Relaxed structures from a DFT study of interstitial Pt in Sb2Te3 (R-3m)

They can include metastable forms and reference structures, such as a clean host or a free molecule. Learned potentials proposed many of the starting structures, and made any amorphous part.

A periodic cell (PtSb38Te57), relaxed in r2SCAN+rVV10:
96
Lattice="-4.2864 9.8991 -10.3073 -15.0026 3.7122 0 -4.2864 12.3739 10.3073" pbc="T T T"
Sb -12.864 12.353 -8.371
Sb -17.144 12.369 -8.333
Sb -8.511 12.267 -8.142
Te -4.298 7.39 -6.714
Te -14.995 11.127 -6.671
Te -10.745 11.067 -6.662
Te -12.851 14.832 -6.689
Te -17.128 14.856 -6.667
Te -6.276 10.992 -6.589
Pt -7.472 13.23 -5.973
Te -10.715 6.183 -3.66
Te -8.576 9.903 -3.67
Te -15.013 13.58 -3.683
Te -10.711 13.578 -3.703
Te -17.136 17.32 -3.666
Te -12.845 17.279 -3.725
Te -6.42 6.185 -3.649
Te -17.146 9.883 -3.643
Te -12.89 9.899 -3.633
Te -4.255 9.887 -3.648
Te -6.439 13.646 -3.577
Te -8.567 17.461 -3.6
Sb -10.74 16.019 -2.068
Sb -12.826 4.984 -1.979
Sb -10.723 8.652 -2.001
Sb -6.424 8.665 -1.992
Sb -17.122 12.364 -1.975
Sb -12.877 12.368 -1.975
Sb -14.955 16.092 -2.032
Sb -17.131 19.8 -1.974
Sb -12.841 19.847 -1.981
Sb -8.506 4.934 -1.924
Sb -4.263 4.958 -1.948
Sb -15.027 8.642 -1.922
Sb -8.601 12.35 -1.949
Sb -19.201 16.049 -1.932
Sb -6.429 16.177 -1.926
Sb -8.557 19.866 -1.916
Te -12.864 22.199 -0.071
Te -10.71 3.718 0
Te -6.414 3.693 -0.003
Te -2.167 3.719 0.032
Te -14.999 3.768 0.045
Te -12.847 7.447 0.009
Te -8.582 7.437 -0.026
Te -4.29 7.433 -0.009
Te -14.989 11.143 0.009
Te -10.741 11.143 -0.032
Te -6.435 11.142 -0.021
Te -8.576 14.846 -0.02
Te -17.129 14.855 -0.044
Te -12.838 14.863 -0.048
Te -14.999 18.535 -0.037
Te -10.713 18.525 -0.012
Te -19.285 18.562 -0.015
Te -21.428 22.299 0.007
Te -17.146 22.262 -0.016
Sb -10.739 20.845 1.792
Sb -6.495 6.183 1.888
Sb -8.622 9.911 1.926
Sb -4.325 9.92 1.924
Sb -14.979 13.608 1.94
Sb -10.728 13.598 1.929
Sb -6.456 13.601 1.929
Sb -17.164 17.324 1.932
Sb -19.293 21.025 1.95
Sb -15.022 20.992 1.931
Sb -15 6.174 1.966
Sb -10.723 6.178 1.952
Sb -12.899 9.874 2.011
Sb -17.178 9.97 2.004
Sb -12.899 17.281 1.962
Sb -8.563 17.267 1.962
Te -6.47 8.693 3.576
Te -12.862 12.401 3.646
Te -8.586 12.373 3.622
Te -17.114 12.452 3.603
Te -19.294 16.098 3.615
Te -15.015 16.087 3.638
Te -10.716 16.072 3.629
Te -6.422 16.068 3.636
Te -17.148 19.792 3.625
Te -12.858 19.765 3.6
Te -15 8.7 3.671
Te -10.705 8.657 3.653
Te -4.337 5.564 3.917
Te -10.712 11.143 6.644
Te -15.001 11.162 6.668
Te -6.407 11.17 6.675
Te -17.146 14.877 6.674
Te -12.851 14.861 6.659
Te -8.567 14.854 6.665
Te -19.292 18.571 6.663
Sb -14.981 13.635 8.343
Sb -10.697 13.616 8.326
Sb -6.415 13.653 8.368

A periodic cell (PtSb20Te30, charge +2), relaxed in HSE06:
51
Lattice="10.7161 -3.7122 0 -4.2864 2.4748 -10.3073 0 14.8487 0" pbc="T T T"
Te 4.26 2.484 -10.274
Te -2.122 13.599 -10.297
Te 6.456 -1.241 -10.23
Te -2.168 6.208 -10.248
Sb 2.33 1.332 -8.43
Sb 0.033 4.941 -8.419
Sb 4.295 4.955 -8.364
Sb -2.124 8.392 -8.4
Sb 6.396 1.235 -8.343
Sb 2.154 8.632 -8.349
Sb 6.434 8.69 -8.302
Sb 4.26 12.373 -8.325
Sb -2.252 16.248 -8.304
Sb -0.038 12.407 -8.072
Te 6.409 3.703 -6.669
Te -2.211 3.802 -6.671
Te 2.214 3.764 -6.708
Te -0.002 7.358 -6.696
Te 4.265 7.437 -6.672
Te 6.396 11.136 -6.658
Te 4.284 0 -6.648
Te 2.124 11.081 -6.626
Te -2.227 11.153 -6.577
Te 0.019 0.818 -6.227
Pt -1.089 13.437 -5.907
Te 0.018 2.297 -3.775
Te 6.45 -1.308 -3.69
Te 4.335 2.368 -3.746
Te 8.558 2.537 -3.723
Te 6.389 6.225 -3.656
Te 2.167 6.3 -3.707
Te 2.164 13.522 -3.683
Te 4.289 9.907 -3.641
Te -0.01 9.961 -3.628
Te 8.579 9.842 -3.526
Sb 0.011 5.199 -2.15
Sb 2.261 1.106 -2.123
Sb 8.467 -2.51 -1.998
Sb 6.381 1.251 -2.025
Sb 8.545 5.02 -1.988
Sb 4.284 5.056 -1.973
Sb 2.129 8.774 -1.966
Sb 6.295 8.636 -1.868
Sb 4.315 12.345 -1.95
Sb 0.061 12.331 -1.849
Te 4.299 0.014 -0.054
Te -0.001 7.35 -0.146
Te 4.263 7.364 -0.079
Te 6.414 3.705 -0.045
Te 8.553 7.397 -0.012
Te 6.416 11.131 -0.015

A periodic cell (PtSb20Te30, charge +1, net moment 1 μB), relaxed in HSE06:
51
Lattice="10.7161 -3.7122 0 -4.2864 2.4748 -10.3073 0 14.8487 0" pbc="T T T"
Te -0.018 2.461 -10.29
Te 2.136 6.187 -10.301
Te 0.019 9.903 -10.28
Te 2.164 13.614 -10.265
Sb 6.435 1.187 -8.355
Sb 0.032 4.938 -8.359
Sb 6.428 8.651 -8.396
Sb -0.007 12.399 -8.368
Sb 2.144 1.238 -8.316
Sb 4.308 4.907 -8.345
Sb -2.165 8.603 -8.326
Sb 2.121 8.696 -8.33
Sb 4.251 12.374 -8.338
Sb -2.121 16.091 -8.343
Te 4.271 0.007 -6.664
Te -2.159 3.702 -6.674
Te 2.135 3.729 -6.673
Te 6.42 3.689 -6.676
Te -0.029 7.448 -6.669
Te 2.11 11.156 -6.675
Te -0.011 14.869 -6.663
Te 4.351 7.463 -6.598
Te 6.399 11.051 -6.612
Te -2.201 11.17 -6.647
Pt 6.432 8.661 -5.161
Te 6.462 6.277 -3.695
Te 4.352 9.863 -3.664
Te 8.507 9.856 -3.711
Te 6.44 -1.217 -3.638
Te 0.009 2.457 -3.64
Te 4.304 2.483 -3.639
Te 8.591 2.467 -3.647
Te 2.154 6.168 -3.647
Te 0.036 9.878 -3.636
Te 2.173 13.588 -3.643
Sb 8.553 -2.434 -1.974
Sb 2.111 1.246 -1.955
Sb 6.427 1.285 -1.957
Sb 0 4.949 -1.99
Sb 4.264 4.943 -1.973
Sb 8.609 4.949 -1.974
Sb 0.024 12.338 -1.978
Sb 4.306 12.427 -1.986
Sb 2.155 8.639 -1.944
Sb 6.433 8.67 -1.897
Te 0.008 -0.002 -0.011
Te 8.573 -0.001 -0.003
Te 2.163 3.725 -0.021
Te -0.018 7.422 -0.046
Te 8.574 7.424 -0.002
Te 2.127 11.131 -0.03

A periodic cell (PtSb20Te30), relaxed in HSE06:
51
Lattice="10.7161 -3.7122 0 -4.2864 2.4748 -10.3073 0 14.8487 0" pbc="T T T"
Te -4.269 2.472 -10.265
Te 6.399 6.179 -10.27
Te -0.021 9.889 -10.275
Te -2.16 13.561 -10.295
Te 0.024 2.494 -10.201
Te 4.294 2.465 -10.25
Te -2.155 6.187 -10.239
Te 2.11 6.186 -10.239
Te 4.269 9.926 -10.244
Te 2.155 13.629 -10.239
Sb 2.153 8.632 -8.381
Sb 6.409 1.247 -8.283
Sb 4.288 4.956 -8.309
Sb 6.431 8.613 -8.299
Sb -2.217 8.688 -8.299
Sb 0.014 12.358 -8.337
Sb 4.303 12.363 -8.3
Sb -2.132 16.064 -8.344
Sb 2.156 1.227 -8.233
Sb -0.03 4.943 -8.185
Te 2.173 11.121 -6.703
Te 6.425 11.114 -6.663
Te 4.277 0.025 -6.572
Te -2.224 3.581 -6.62
Te 2.119 3.726 -6.576
Te 6.392 3.742 -6.598
Te 4.257 7.436 -6.639
Te -2.169 11.148 -6.626
Te -0.006 14.821 -6.637
Te -0.08 7.53 -6.516
Pt -1.148 7.959 -4.035
Te 8.562 1.912 -3.855
Te 0.314 10.098 -3.827
Te 2.131 6.154 -3.651
Te 0.058 2.421 -3.562
Te 4.305 2.449 -3.61
Te 6.375 6.222 -3.581
Te 4.308 9.926 -3.581
Te 8.564 9.91 -3.575
Te 6.425 -1.245 -3.534
Te 2.191 13.634 -3.54
Sb 4.2 5 -1.971
Sb 2.115 8.718 -1.998
Sb 8.56 -2.465 -1.89
Sb 2.164 1.28 -1.862
Sb 6.395 1.265 -1.902
Sb -0.024 4.887 -1.932
Sb 8.415 4.992 -1.875
Sb 6.366 8.699 -1.895
Sb -0.006 12.443 -1.922
Sb 4.275 12.4 -1.853

A periodic cell (PtSb20Te30, charge +4), relaxed in HSE06:
51
Lattice="10.7161 -3.7122 0 -4.2864 2.4748 -10.3073 0 14.8487 0" pbc="T T T"
Te -0.017 2.444 -10.254
Te 2.147 6.188 -10.273
Te 0.006 9.918 -10.28
Te 2.161 13.62 -10.202
Sb 6.425 8.645 -8.474
Sb 6.407 1.139 -8.324
Sb 2.147 1.255 -8.272
Sb 4.282 4.898 -8.341
Sb 0.038 4.957 -8.329
Sb 2.105 8.689 -8.317
Sb -0.003 12.43 -8.349
Sb 4.186 12.364 -8.329
Sb -2.053 16.095 -8.344
Sb -2.192 8.57 -8.238
Te 6.403 3.648 -6.659
Te -2.127 3.682 -6.666
Te 4.281 -0.007 -6.636
Te 2.156 3.762 -6.645
Te -0.02 7.466 -6.612
Te 4.341 7.466 -6.61
Te 6.425 10.937 -6.617
Te -2.241 11.2 -6.642
Te 2.107 11.16 -6.637
Te 0.003 14.886 -6.629
Pt 6.431 8.661 -5.156
Te 6.458 -1.175 -3.654
Te -0.011 2.425 -3.667
Te 8.581 2.479 -3.675
Te 2.141 6.149 -3.683
Te 6.436 6.387 -3.694
Te 4.386 9.834 -3.669
Te 0.038 9.875 -3.675
Te 8.519 9.855 -3.702
Te 2.165 13.568 -3.699
Te 4.272 2.504 -3.645
Sb 4.336 12.463 -2.075
Sb 8.579 -2.425 -1.975
Sb 2.107 1.227 -1.984
Sb 6.455 1.333 -1.985
Sb -0.002 4.932 -2.037
Sb 4.196 4.94 -1.968
Sb 8.676 4.957 -1.985
Sb 2.149 8.605 -1.962
Sb 0.04 12.345 -1.991
Sb 6.435 8.676 -1.832
Te 2.162 3.743 -0.056
Te -0.017 7.415 -0.108
Te 8.574 -0.001 -0.002
Te 8.574 7.424 -0.002
Te 2.139 11.117 -0.031
Te -0.002 14.845 -0.037

A periodic cell (PtSb20Te30, charge +3, net moment 1 μB), relaxed in HSE06:
51
Lattice="10.7161 -3.7122 0 -4.2864 2.4748 -10.3073 0 14.8487 0" pbc="T T T"
Te -0.027 2.446 -10.255
Te 2.139 6.183 -10.276
Te 0.013 9.913 -10.28
Te 2.178 13.611 -10.212
Sb 6.422 8.65 -8.462
Sb 0.046 4.942 -8.354
Sb -0.009 12.416 -8.365
Sb 6.424 1.152 -8.342
Sb 2.145 1.251 -8.288
Sb 4.296 4.901 -8.343
Sb -2.173 8.575 -8.258
Sb 2.113 8.697 -8.325
Sb 4.185 12.378 -8.337
Sb -2.06 16.093 -8.324
Te -2.139 3.684 -6.664
Te 2.15 3.748 -6.661
Te 6.413 3.659 -6.666
Te -2.223 11.183 -6.662
Te 2.102 11.163 -6.655
Te 4.276 0.01 -6.65
Te -0.017 7.463 -6.637
Te 4.349 7.467 -6.605
Te 6.413 10.946 -6.605
Te 0.001 14.877 -6.634
Pt 6.431 8.661 -5.156
Te -0.005 2.438 -3.651
Te 8.585 2.463 -3.661
Te 2.144 6.158 -3.677
Te 6.449 6.377 -3.706
Te 0.043 9.872 -3.657
Te 8.512 9.855 -3.705
Te 2.162 13.572 -3.674
Te 6.448 -1.186 -3.646
Te 4.284 2.502 -3.646
Te 4.368 9.851 -3.65
Sb 4.317 12.458 -2.055
Sb 8.565 -2.428 -1.971
Sb 2.099 1.242 -1.958
Sb 6.437 1.321 -1.967
Sb 0 4.934 -2.022
Sb 4.204 4.942 -1.987
Sb 8.677 4.944 -1.976
Sb 0.031 12.338 -1.984
Sb 2.154 8.619 -1.947
Sb 6.438 8.672 -1.847
Te 2.172 3.739 -0.055
Te -0.033 7.424 -0.099
Te 0.005 0.002 -0.035
Te 8.574 0 -0.002
Te 8.574 7.424 -0.002
Te 2.131 11.123 -0.032

A periodic cell (PtSb20Te30, charge +2), relaxed in DD-RSH-CAM:
51
Lattice="10.7161 -3.7122 0 -4.2864 2.4748 -10.3073 0 14.8487 0" pbc="T T T"
Te -4.273 2.487 -10.28
Te 4.254 2.519 -10.303
Te -2.172 6.207 -10.295
Te 4.278 9.9 -10.301
Te -2.106 13.6 -10.283
Sb 6.39 1.236 -8.351
Sb 2.257 1.277 -8.405
Sb 0.012 4.942 -8.388
Sb -2.143 8.469 -8.421
Sb 4.273 4.963 -8.339
Sb 2.149 8.641 -8.331
Sb 6.431 8.634 -8.324
Sb 4.281 12.355 -8.26
Sb -2.203 16.204 -8.317
Sb -0.04 12.406 -8.115
Te 2.159 3.738 -6.658
Te 6.397 3.709 -6.657
Te -2.198 3.801 -6.651
Te -0.011 7.384 -6.673
Te 4.269 0.037 -6.596
Te 4.263 7.426 -6.631
Te -2.264 11.056 -6.58
Te 2.126 11.098 -6.581
Te 6.432 11.149 -6.607
Te -0.003 0.718 -6.329
Pt -1.153 13.364 -5.942
Te 0.043 2.443 -3.77
Te 4.322 2.405 -3.79
Te 6.465 -1.283 -3.733
Te 8.572 2.52 -3.728
Te 6.43 6.224 -3.672
Te 2.164 6.251 -3.723
Te 4.3 9.909 -3.667
Te 0.001 9.958 -3.666
Te 2.154 13.556 -3.71
Te 8.58 9.856 -3.533
Sb 2.214 1.162 -2.083
Sb 0.024 5.054 -2.131
Sb 8.512 -2.445 -1.973
Sb 6.398 1.265 -2.049
Sb 4.301 5.003 -2.004
Sb 8.572 5.007 -1.974
Sb 2.135 8.733 -1.985
Sb 4.327 12.371 -1.969
Sb 6.329 8.65 -1.876
Sb 0.07 12.359 -1.882
Te 0.001 7.389 -0.059
Te 4.268 7.362 -0.059
Te 4.291 0.022 -0.042
Te 6.424 3.72 -0.045
Te 6.42 11.138 -0.004

A periodic cell (PtSb20Te30, charge +1, net moment 1 μB), relaxed in DD-RSH-CAM:
51
Lattice="10.7161 -3.7122 0 -4.2864 2.4748 -10.3073 0 14.8487 0" pbc="T T T"
Te -0.014 2.467 -10.292
Te 2.136 6.189 -10.3
Te 0.015 9.904 -10.282
Te 2.162 13.617 -10.271
Sb 0.027 4.938 -8.351
Sb 6.43 8.656 -8.391
Sb -0.002 12.401 -8.361
Sb 2.142 1.239 -8.308
Sb 6.435 1.191 -8.347
Sb 4.304 4.903 -8.34
Sb -2.164 8.601 -8.324
Sb 2.117 8.694 -8.324
Sb 4.254 12.38 -8.331
Sb -2.126 16.097 -8.34
Te 4.27 0.012 -6.629
Te -2.162 3.704 -6.637
Te 2.132 3.734 -6.637
Te 6.419 3.689 -6.642
Te -0.03 7.445 -6.636
Te 4.342 7.455 -6.59
Te 6.401 11.073 -6.601
Te -2.19 11.162 -6.635
Te 2.11 11.152 -6.644
Te -0.018 14.874 -6.629
Pt 6.432 8.661 -5.161
Te 6.441 -1.217 -3.672
Te 0.012 2.452 -3.675
Te 4.307 2.481 -3.676
Te 8.592 2.462 -3.682
Te 2.161 6.163 -3.681
Te 6.46 6.256 -3.707
Te 0.036 9.881 -3.667
Te 4.341 9.871 -3.675
Te 8.516 9.863 -3.72
Te 2.174 13.59 -3.676
Sb 8.557 -2.43 -1.979
Sb 2.117 1.247 -1.963
Sb 6.427 1.282 -1.965
Sb 0.002 4.947 -1.999
Sb 4.269 4.937 -1.977
Sb 8.607 4.942 -1.982
Sb 2.149 8.636 -1.951
Sb 0.027 12.341 -1.984
Sb 4.305 12.429 -1.987
Sb 6.432 8.666 -1.903
Te 0.009 -0.003 -0.012
Te 8.573 -0.001 -0.003
Te 2.159 3.719 -0.019
Te -0.016 7.419 -0.04
Te 8.574 7.424 -0.002
Te 2.131 11.13 -0.029

A periodic cell (PtSb20Te30), relaxed in DD-RSH-CAM:
51
Lattice="10.7161 -3.7122 0 -4.2864 2.4748 -10.3073 0 14.8487 0" pbc="T T T"
Te 6.446 -1.238 -10.262
Te 6.397 6.183 -10.27
Te -0.022 9.89 -10.277
Te -2.161 13.562 -10.295
Te 0.021 2.488 -10.201
Te 4.292 2.465 -10.25
Te -2.154 6.187 -10.239
Te 2.105 6.187 -10.237
Te 4.275 9.935 -10.248
Te 2.156 13.631 -10.237
Sb 2.158 8.635 -8.382
Sb 6.408 1.247 -8.275
Sb 4.284 4.958 -8.301
Sb 6.427 8.617 -8.293
Sb -2.218 8.69 -8.297
Sb 0.013 12.358 -8.33
Sb 4.306 12.37 -8.293
Sb -2.133 16.058 -8.341
Sb 2.156 1.229 -8.226
Sb -0.025 4.938 -8.188
Te 2.175 11.121 -6.676
Te -2.223 3.577 -6.596
Te 6.388 3.744 -6.57
Te 4.251 7.441 -6.607
Te 6.426 11.116 -6.631
Te -2.172 11.151 -6.596
Te -0.009 14.821 -6.604
Te 4.275 0.027 -6.538
Te 2.116 3.728 -6.543
Te -0.067 7.531 -6.527
Pt -1.152 7.954 -4.051
Te 8.55 1.906 -3.864
Te 0.296 10.105 -3.825
Te 2.137 6.151 -3.683
Te 6.425 -1.246 -3.563
Te 0.059 2.419 -3.593
Te 4.306 2.446 -3.646
Te 6.384 6.22 -3.607
Te 4.313 9.928 -3.612
Te 8.565 9.907 -3.608
Te 2.195 13.636 -3.571
Sb 4.205 4.993 -1.976
Sb 2.119 8.713 -2.003
Sb 8.561 -2.467 -1.898
Sb 2.166 1.276 -1.87
Sb 6.388 1.261 -1.899
Sb -0.019 4.886 -1.934
Sb 8.416 4.99 -1.874
Sb 6.37 8.699 -1.9
Sb -0.004 12.45 -1.923
Sb 4.276 12.398 -1.86

A periodic cell (PtSb20Te30, charge +4), relaxed in DD-RSH-CAM:
51
Lattice="10.7161 -3.7122 0 -4.2864 2.4748 -10.3073 0 14.8487 0" pbc="T T T"
Te -0.01 2.459 -10.26
Te 2.151 6.192 -10.279
Te 0.003 9.909 -10.278
Te 2.156 13.645 -10.219
Sb 6.423 8.627 -8.464
Sb 6.406 1.152 -8.321
Sb 2.14 1.267 -8.261
Sb 4.281 4.899 -8.331
Sb 0.031 4.959 -8.314
Sb -2.185 8.571 -8.252
Sb 2.104 8.682 -8.313
Sb -0.007 12.424 -8.344
Sb 4.196 12.367 -8.328
Sb -2.082 16.09 -8.331
Te 4.268 -0.01 -6.604
Te 6.401 3.648 -6.629
Te -2.131 3.689 -6.629
Te 2.144 3.767 -6.599
Te 4.337 7.446 -6.592
Te -0.012 7.459 -6.58
Te 6.409 10.963 -6.61
Te -2.221 11.179 -6.631
Te 2.105 11.159 -6.608
Te -0.011 14.884 -6.599
Pt 6.431 8.661 -5.156
Te 6.461 -1.174 -3.684
Te 0 2.418 -3.713
Te 4.278 2.497 -3.68
Te 8.595 2.482 -3.706
Te 2.157 6.153 -3.711
Te 6.45 6.362 -3.7
Te 0.039 9.875 -3.702
Te 4.367 9.855 -3.68
Te 8.523 9.873 -3.718
Te 2.157 13.575 -3.729
Sb 4.329 12.46 -2.06
Sb 8.579 -2.427 -1.986
Sb 2.115 1.227 -1.999
Sb 6.455 1.321 -1.99
Sb 0.006 4.918 -2.049
Sb 4.225 4.944 -1.981
Sb 8.665 4.956 -1.988
Sb 2.152 8.612 -1.967
Sb 0.04 12.352 -1.995
Sb 6.437 8.695 -1.842
Te 2.155 3.727 -0.052
Te -0.012 7.39 -0.093
Te 8.574 -0.001 -0.004
Te 8.574 7.424 -0.003
Te 2.142 11.125 -0.033
Te -0.005 14.842 -0.033

A periodic cell (PtSb20Te30, charge +3, net moment 1 μB), relaxed in DD-RSH-CAM:
51
Lattice="10.7161 -3.7122 0 -4.2864 2.4748 -10.3073 0 14.8487 0" pbc="T T T"
Te -0.015 2.46 -10.266
Te 2.142 6.191 -10.281
Te 0.006 9.91 -10.278
Te 2.167 13.627 -10.228
Sb 6.429 8.643 -8.451
Sb -0.008 12.412 -8.351
Sb 6.418 1.165 -8.334
Sb 2.142 1.259 -8.277
Sb 0.033 4.945 -8.336
Sb 4.29 4.9 -8.334
Sb -2.174 8.579 -8.268
Sb 2.108 8.687 -8.312
Sb 4.206 12.38 -8.327
Sb -2.096 16.087 -8.32
Te 4.264 0.012 -6.609
Te -2.143 3.69 -6.628
Te 6.409 3.66 -6.633
Te 2.138 3.756 -6.614
Te -0.019 7.456 -6.599
Te 4.347 7.454 -6.594
Te 6.405 10.988 -6.599
Te -2.207 11.163 -6.641
Te 2.109 11.16 -6.622
Te -0.014 14.884 -6.604
Pt 6.431 8.661 -5.156
Te 6.451 -1.187 -3.679
Te 0.007 2.428 -3.697
Te 4.29 2.496 -3.682
Te 8.597 2.46 -3.703
Te 2.16 6.152 -3.706
Te 6.455 6.335 -3.712
Te 0.036 9.875 -3.69
Te 4.352 9.872 -3.671
Te 8.514 9.867 -3.717
Te 2.163 13.58 -3.712
Sb 8.57 -2.427 -1.98
Sb 2.113 1.24 -1.976
Sb 6.444 1.308 -1.976
Sb 0.004 4.926 -2.032
Sb 4.239 4.946 -1.99
Sb 8.655 4.942 -1.989
Sb 2.153 8.624 -1.959
Sb 0.036 12.348 -1.996
Sb 4.318 12.454 -2.044
Sb 6.431 8.68 -1.858
Te -0.023 7.407 -0.083
Te 8.574 -0.001 -0.002
Te 2.161 3.726 -0.044
Te 8.573 7.423 -0.003
Te 2.139 11.125 -0.032
Te 0.003 14.844 -0.031

A periodic cell (PtSb20Te30, charge +2), relaxed in DD-RSH-CAM:
51
Lattice="10.7161 -3.7122 0 -4.2864 2.4748 -10.3073 0 14.8487 0" pbc="T T T"
Te 4.264 2.501 -10.278
Te -2.176 6.208 -10.262
Te -2.112 13.595 -10.294
Te 6.45 -1.233 -10.24
Sb 2.308 1.321 -8.415
Sb 0.022 4.945 -8.417
Sb -2.132 8.433 -8.395
Sb 6.395 1.241 -8.329
Sb 4.287 4.959 -8.349
Sb 2.148 8.633 -8.337
Sb 6.43 8.679 -8.289
Sb 4.27 12.377 -8.317
Sb -2.235 16.231 -8.308
Sb -0.029 12.407 -8.093
Te -2.197 3.802 -6.657
Te 2.198 3.765 -6.682
Te -0.012 7.365 -6.676
Te 4.281 0.011 -6.616
Te 6.4 3.714 -6.642
Te 4.263 7.44 -6.64
Te -2.238 11.111 -6.577
Te 2.116 11.091 -6.608
Te 6.408 11.145 -6.625
Te 0.018 0.774 -6.261
Pt -1.097 13.399 -5.909
Te 0.038 2.328 -3.781
Te 4.334 2.386 -3.771
Te 6.456 -1.3 -3.716
Te 8.562 2.535 -3.736
Te 6.398 6.229 -3.683
Te 2.167 6.285 -3.728
Te 4.298 9.904 -3.671
Te -0.012 9.965 -3.656
Te 2.159 13.525 -3.703
Te 8.574 9.842 -3.519
Sb 2.249 1.124 -2.119
Sb 0.013 5.156 -2.148
Sb 8.483 -2.495 -1.99
Sb 6.39 1.256 -2.029
Sb 4.283 5.034 -1.992
Sb 8.546 5.016 -2.003
Sb 2.132 8.758 -1.984
Sb 4.31 12.35 -1.97
Sb 6.309 8.642 -1.869
Sb 0.062 12.336 -1.851
Te 4.304 0.01 -0.05
Te 0 7.356 -0.134
Te 4.254 7.359 -0.069
Te 6.421 3.713 -0.045
Te 8.55 7.405 -0.003
Te 6.417 11.132 -0.001
